CaBe2N2 in I4/mcm, No. 140, gap: HSE06, wavelength: 589, thickness: 500
functional: r2SCAN with independent particles and HSE06's gap, at long wavelengths
long-wave refractive index by independent particles: 2.11
long-wave birefringence by independent particles: 0.065

Ti2SnO6 in P-31m, No. 162, gap: HSE06, wavelength: 193, thickness: 500
functional: r2SCAN with independent particles and HSE06's gap, at long wavelengths
long-wave refractive index by independent particles: 2.26
long-wave birefringence by independent particles: 0.142

CuZnW2O8 in P1, No. 1, gap: HSE06, wavelength: 589, thickness: 100
functional: r2SCAN+U with independent particles and HSE06's gap, at long wavelengths
long-wave refractive index by independent particles: 2.15
long-wave birefringence by independent particles: 0.175

spinel ZnIn2O4 in Fd-3m, gap: own, wavelength: 589, thickness: 500
functional: r2SCAN+rVV10 with independent particles and r2SCAN+rVV10's gap, at long wavelengths
long-wave refractive index by independent particles: 2.06
long-wave birefringence by independent particles: 0.000

KZrSnF7 in Pmna, No. 53, gap: G0W0, wavelength: 589, thickness: 500
functional: r2SCAN with independent particles and G0W0's gap, at long wavelengths
long-wave refractive index by independent particles: 1.54
long-wave birefringence by independent particles: 0.014

Al2SiTe in I-42d, No. 122, gap: HSE06, wavelength: 589, thickness: 500
functional: r2SCAN with independent particles and HSE06's gap, at long wavelengths
long-wave refractive index by independent particles: 3.06
long-wave birefringence by independent particles: 0.020

TiSn2O4 in P42/mbc, No. 135, gap: own, wavelength: 589, thickness: 500
functional: r2SCAN with independent particles and r2SCANh's gap, at long wavelengths
long-wave refractive index by independent particles: 2.466
long-wave birefringence by independent particles: 0.044

AgZn2InSe4 in Pmn21, gap: HSE06, wavelength: 1550, thickness: 500
functional: r2SCAN+rVV10 with independent particles and HSE06's gap, at long wavelengths
long-wave refractive index by independent particles: 2.57
long-wave birefringence by independent particles: 0.034

ordered GeTe0.25S0.75 in P-1, No. 2, gap: HSE06, wavelength: 589, thickness: 500
functional: r2SCAN+rVV10 with independent particles and HSE06's gap, at long wavelengths
long-wave refractive index by independent particles: 3.591
long-wave birefringence by independent particles: 0.174

Bi2TiO5 in Cmc21, No. 36, gap: HSE06, wavelength: 589, thickness: 500
functional: r2SCAN with independent particles and HSE06's gap, at long wavelengths
long-wave refractive index by independent particles: 2.168
long-wave birefringence by independent particles: 0.023

stannite Cu2CdSiTe4 in I-42m, No. 121, gap: own, wavelength: 589, thickness: 500
functional: r2SCAN with independent particles and HSEsol's gap, at long wavelengths
long-wave refractive index by independent particles: 3.095
long-wave birefringence by independent particles: 0.091

double perovskite NiMnSc2O6, gap: G0W0, wavelength: 413, thickness: 200
functional: r2SCAN+U with independent particles and G0W0's gap, at long wavelengths
long-wave refractive index by independent particles: 2.39
long-wave birefringence by independent particles: 0.079

AlTa2O6 in Cmmm, No. 65, gap: HSE06, wavelength: 589, thickness: 500
functional: r2SCAN with independent particles and HSE06's gap, at long wavelengths
long-wave refractive index by independent particles: 2.434
long-wave birefringence by independent particles: 0.511

Ta2O5 in Pmmn, gap: HSE06, wavelength: 589, thickness: 500
functional: r2SCAN with independent particles and HSE06's gap, at long wavelengths
long-wave refractive index by independent particles: 2.07
long-wave birefringence by independent particles: 0.246
experiment: Ta2O5 (phase not stated): refractive index 2.24 (single crystal, at 514.5 nm)

TiNb3O6 in R-3, No. 148, gap: HSE06, wavelength: 589, thickness: 500
functional: r2SCAN with independent particles and HSE06's gap, at long wavelengths
long-wave refractive index by independent particles: 3.043
long-wave birefringence by independent particles: 0.169

alpha-Sr3(PO4)2 in R-3m, gap: HSE06, wavelength: 589, thickness: 500
functional: r2SCAN with independent particles and HSE06's gap, at long wavelengths
long-wave refractive index by independent particles: 1.706
long-wave birefringence by independent particles: 0.005

tetragonal double perovskite Ba2HoTaO6, gap: HSE06, wavelength: 589, thickness: 500
functional: r2SCAN with independent particles and HSE06's gap, at long wavelengths
long-wave refractive index by independent particles: 2.01
long-wave birefringence by independent particles: 0.005

Ga2SiTe in I-42d, No. 122, gap: HSE06, wavelength: 2000, thickness: 500
functional: r2SCAN with independent particles and HSE06's gap, at long wavelengths
long-wave refractive index by independent particles: 3.393
long-wave birefringence by independent particles: 0.033

CsFeSiO4 in Pna21, gap: HSE06, wavelength: 589, thickness: 500
functional: r2SCAN with independent particles and HSE06's gap, at long wavelengths
long-wave refractive index by independent particles: 1.68
long-wave birefringence by independent particles: 0.011

Cs2Te2 in Pbam, No. 55, gap: HSE06, wavelength: 589, thickness: 500
functional: r2SCAN with independent particles and HSE06's gap, at long wavelengths
long-wave refractive index by independent particles: 2.26
long-wave birefringence by independent particles: 0.385

beta-MgMoO4, gap: own, wavelength: 589, thickness: 500
functional: r2SCAN with independent particles and r2SCAN's gap, at long wavelengths
long-wave refractive index by independent particles: 2.03
long-wave birefringence by independent particles: 0.039
experiment: refractive index 1.82 (powder, at 589 nm, least principal value, grain immersion in white light)

Mg3NiO4 in Pm-3m, No. 221, gap: G0W0, wavelength: 248, thickness: 500
functional: r2SCAN with independent particles and G0W0's gap, at long wavelengths
long-wave refractive index by independent particles: 1.87
long-wave birefringence by independent particles: 0.000

Na2Ti6O13 in C2/m, gap: HSE06, wavelength: 589, thickness: 500
functional: r2SCAN with independent particles and HSE06's gap, at long wavelengths
long-wave refractive index by independent particles: 2.10
long-wave birefringence by independent particles: 0.109

chalcostibite CuSbS2 in Pnma, No. 62, gap: HSE06, wavelength: 589, thickness: 500
functional: r2SCAN+rVV10 with independent particles and HSE06's gap, at long wavelengths
long-wave refractive index by independent particles: 3.348
long-wave birefringence by independent particles: 0.137